Computed values

Crystal  Space group  Case  Method  Remark  Result  experimental value
AgZrTa  Cmme  -  PET-OMAD-S (machine-learned potential)  -  shear modulus (Hill average) 19.34 GPa; Young's modulus (Hill average) 55.06 GPa; Poisson's ratio (Hill average) 0.423; longitudinal speed of sound in a polycrystal 3.581 km/s; transverse speed of sound in a polycrystal 1.307 km/s; elastic Debye temperature 166.8 K  -
orthorhombic niobium tantalum carbide (Nb2TaC3)  Immm, orthorhombic  -  r2SCAN meta-GGA  -  electron-phonon coupling constant λ 0.926; electrons' mean free path at 300 K 3.497 nm  -
cubic intermetallic HfNiBi  F-43m, cubic  +3% (110) biaxial strain  DFT (PBEsol)  -  density of states within about 0.2 eV of the Fermi level 0.607 states/eV per atom; mean Fermi velocity 4.548 10⁵ m/s; energy relative to the unstrained cell 16.53 meV/atom; mean in-plane stress, positive in tension 4.300 GPa  -
Y2InCu3O6  C2/m  -  SOGGA  -  mean electronic relative permittivity 5.251; long-wavelength refractive index (mean over directions) 2.292  -
Pt3Sn2Pb  R32  -  r2SCAN meta-GGA  -  calculated band gap 0.00 eV  -
tetragonal magnesium zinc oxide (Mg3ZnO4)  P4/nmm, tetragonal  -1.5% (001) biaxial strain  optB88-vdW  -  calculated band gap 2.72 eV  -
tetragonal MgBeGe2P4  I-4, tetragonal  -3.6% (001) biaxial strain  r²SCANh  -  calculated smallest direct gap 2.150 eV; energy relative to the unstrained cell 22.38 meV/atom; mean in-plane stress, positive in tension -5.324 GPa  -
CsAuSe3  C2/c  +1.2% shear strain between [001] and [010]  r2SCAN meta-GGA  without LO-TO splitting  highest zone-center phonon frequency 237 cm⁻¹  unstrained CsAuSe3 (C2/c): highest zone-centre phonon = 243 cm⁻¹ (powder, far-IR absorption)
TaRuNiCu  P-1  -  HSE06 hybrid DFT  -  calculated band gap 0.00 eV  -
Mg2CdZn2S5  R3m  -  PET-OMat-S (machine-learned potential)  -  lowest optical phonon at the zone centre (negative if imaginary) 33.16 cm⁻¹  -
cubic intermetallic ZrRuPdGa  F-43m, cubic  -  HISS  -  volume 15.7 Å³ per atom  -
LiAgGa2S4  I-42m  +1.2% biaxial strain in the (001) plane  HSE06 hybrid DFT  -  volume 21.0 Å³ per atom  -
Al4SbAsBi2  I-4  on the lattice of Ga4SbAsBi2  MACE-MPA-0 (machine-learned potential)  without LO-TO splitting  highest zone-center phonon frequency 288 cm⁻¹  -
triclinic Sr4MgZnAl2In4  P1, triclinic  -  DFT (PBEsol)  -  longitudinal speed of sound in a polycrystal 3.965 km/s; transverse speed of sound in a polycrystal 2.356 km/s; elastic Debye temperature 258.9 K  -
trigonal ZrNb3C2N2  P3m1, trigonal  -  SevenNet-0 (machine-learned potential)  -  lowest optical phonon at the zone centre (negative if imaginary) 77.99 cm⁻¹  -
hexagonal LiZnSb  P63mc  -  r2SCAN meta-GGA  -  volume 20.2 Å³ per atom  -
tetragonal lanthanum zirconium tantalum oxide (LaZrTaO6)  P4_2nm, tetragonal  -  HSE06 hybrid DFT  -  calculated band gap 4.71 eV  -
tetragonal silver mercury gallium sulfide (AgHg2GaS4)  I-42m, tetragonal  +1% (001) biaxial strain  DFT (PBEsol)  -  energy relative to the unstrained cell 0.743 meV/atom; mean in-plane stress, positive in tension 0.513 GPa  -
rhombohedral scandium indium aluminum nitride (ScIn3AlN5)  R3m, rhombohedral  -  r²SCAN+D3(BJ)  without LO-TO splitting  highest zone-center phonon frequency 754 cm⁻¹  -
trigonal Ga2AlP2As  P3m1, trigonal  +3.6% (0001) biaxial strain  DSH  -  calculated band gap 1.69 eV  -
CsNa2Au3Bi2  R-3m  -  r2SCAN meta-GGA  -  volume 30.8 Å³ per atom  -
tetragonal intermetallic TiMnPt2  I4/mmm, tetragonal  -  r2SCAN meta-GGA  -  formation energy -0.88 eV per atom  -
monoclinic Ga3PAsSb  Cm, monoclinic  -  optPBE-vdW  -  formation energy -0.28 eV per atom  -
L21-TiNi2Al  -  -  PET-OMat-S (machine-learned potential)  without LO-TO splitting  highest zone-center phonon frequency 316 cm⁻¹  -
monoclinic scandium dioxide (ScO2)  C2/m, monoclinic  -  DFT (PBEsol)  -  volume 10.4 Å³ per atom  -
GaAl2N3  I4/mmm  +0.8% biaxial strain in the (001) plane  HSE06+BSE  -  binding energy of the lowest direct exciton 0.300 eV; energy of the lowest bright exciton 4.484 eV; refractive index at 589 nm with excitons 2.381  GaAl2N3 (alloy, P63mc): refractive index = 2.176 (film, in the basal plane, prism coupling at 632.8 nm)
tetragonal intermetallic Ni2PdSn  P4/mmm, tetragonal  -  r2SCAN meta-GGA  -  density 10.30 g/cm³; mean distance to the nearest neighbour 2.676 Å; mean distance from Pd to its 12 nearest neighbours 2.693 Å; mean distance from Ni to its 12 nearest neighbours 2.693 Å  -
rhombohedral intermetallic SrCa3Ag6In2  R3m, rhombohedral  -  N12  -  formation energy -0.24 eV per atom  -
tetragonal LuSeF  P4/nmm, tetragonal  -  DFT (PBEsol)  -  lowest optical phonon at the zone centre (negative if imaginary) 76.17 cm⁻¹  -
hexagonal Sc4SnC2Se  P-6m2, hexagonal  -  optPBE-vdW  -  volume 17.6 Å³ per atom  -
tetragonal intermetallic Ti3Au  P4/mmm, tetragonal  -1% (001) biaxial strain  BEEF-vdW  -  lowest optical phonon at the zone centre (negative if imaginary) 98.19 cm⁻¹  -
tetragonal BaCa2SiO5  P-42m, tetragonal  -  DFT-LDA  doubtful: it includes the strain energy of another functional's geometry  energy of mixing from Ba3SiO5 and Ca3SiO5 in the P-43m structure 69.00 meV/atom  -